Calculated properties

H-phase Ti2AlC was studied in r2SCAN0 (remark: without LO-TO splitting), where its highest Γ-point phonon frequency equals 671 1/cm.
HfPtSn in F-43m was studied in r2SCAN+rVV10, where its atomisation energy per atom equals 6.51 eV atom⁻¹.
Within SCAN, spinel ZnMn2O4 is found to have an average volume per atom of 10.7 Å³ per atom. When it is measured, the volume is 10.80 Å³/atom (diffraction).
B2 ZrRu in No. 221 was studied in BEEF-vdW, where its average volume per atom equals 17.6 Å³ per atom. Experiment gives ZrRu (Pm-3m) a volume of 17.16 Å³/atom (diffraction).
orthorhombic Ca1 Zn2 in No. 74 was studied in HSE06+D3, where its average volume per atom equals 20.1 Å³ per atom.
C15 LuFe2 in Fd-3m was studied in DFT (r2SCAN), where its net magnetic moment μ equals 1.23 μ_B/atom. In experiments on it, the saturation moment per atom is 0.95 μB (lower end of the range 2.85-3.00 quoted from two earlier measurements).
orthorhombic B15 Na1 in No. 74 (on the r2SCAN structure) was studied in hybrid DFT (HSE06), where its computed energy gap equals 0.46 eV.
Within hybrid DFT (HSE06), trigonal In2 S6 Zn3 in No. 156 (on the r2SCAN+rVV10 structure) is found to have a computed direct band gap of 0.77 eV. In the lab, In2 S6 Zn3 (P3m1) shows a band gap of 2.8 eV (optical absorption).
malayaite (CaSnSiO5) was studied in DFT-PBEsol, where its E_f equals -2.58 eV atom⁻¹.
Within vdW-DF-cx, orthorhombic SrPbO3 in Pnma is found to have an E_f of -1.85 eV atom⁻¹. In experiments on it, the formation enthalpy is -949.4 kJ/mol (powder, 298.15 K, isoperibol solution calorimetry in 6M HCl).
Within rev-vdW-DF2, orthorhombic Ag2 Ge1 S3 in No. 36 is found to have an a-axis lattice constant of 11.772 Å, a b-axis lattice constant of 7.016 Å and a c lattice constant of 6.512 Å. As measured, Ag2 Ge1 S3 (Cmc21) has a = 11.788, b = 7.075, c = 6.343 Å (300 K, synchrotron powder XRD, on the paper's own axes).
orthorhombic B11 Ba4 F1 O20 in No. 36 was studied in LAK, where its a-axis lattice constant equals 18.893 Å, its b-axis lattice constant equals 10.782 Å and its c lattice constant equals 8.676 Å. Measurements on it find a = 18.811, b = 10.715, c = 8.603 Å (296 K, diffraction, on the paper's own axes).
monoclinic CaB3O3(OH)5·4H2O in No. 14 was studied in HSE06+D3, where its computed energy gap equals 6.97 eV.
alpha-MgH2 in No. 136 (on the r2SCAN structure) was studied in PBE0, where its computed energy gap equals 5.58 eV.
Within DFT-PBE, tetragonal spinel Mn3O4 is found to have an average volume per atom of 11.3 Å³ per atom. In the lab, it shows a volume of 11.22 Å³/atom (diffraction).
CoPdO2 delafossite was studied in MS2, where its compression modulus equals 231 GPa. Measurements on it find a bulk modulus of 224 GPa (delafossite, 3rd-order Birch-Murnaghan fit, high-pressure XRD).